Within PBEsol, the (001) surface of Na2LiNi3O6 (P-1) (12.4 Å film) is found to have a calculated electronic band gap of 0.00 eV.
A neutral Se-on-Mo antisite (site 2 of 2) in TaMo$_3$Se$_8$ (P$\bar{6}$m2, no. 187) (36-atom supercell, elemental reference states) was studied in PBE+D3(BJ), where its formation enthalpy equals 4.63 eV.
Within LDA, the (11$\bar{2}$0) Bh CoPt surface (8.0 Å slab) is found to have an average DOS within approximately ±0.2 eV of the Fermi level of 1.463 states/eV per atom, a spin polarisation near the Fermi level of -69.34 % and a largest local magnetic moment (spin contribution) of 1.935 μB.
A neutral vacant Se site (site 3 of 3) in a sheet of ordered GeS$_{0.5}$Se$_{1.5}$ (36-atom supercell, elemental reference states) was studied in PBE+D3(BJ), where its formation enthalpy equals 0.04 eV.
The (10-10) surface of cinnabar HgTe (P3121) (13.7 Å film) was studied in PBE, where its average distance from each atom to its closest neighbor equals 2.752 Å, its extent of the slab's atomic coordinates along the surface normal equals 13.44 Å and its closest atom–atom distance equals 2.694 Å.
PtBi$_2$ (I4/mmm, no. 139) was studied in PBEsol, where its average volume per atom equals 24.3 Å³/atom. When PtBi2 (Pa-3) is measured, the volume is 25.09 Å³/atom (diffraction).
CdHgZn$_2$S$_4$ (Pm, no. 6) was studied in PBEsol, where its S–neighbour distance averaged over the 4 closest atoms equals 2.430 Å.
A sheet of PtTe2 was studied in rSCAN, where its E$_{vac}$ − E$_{CBM}$ equals 4.15 eV.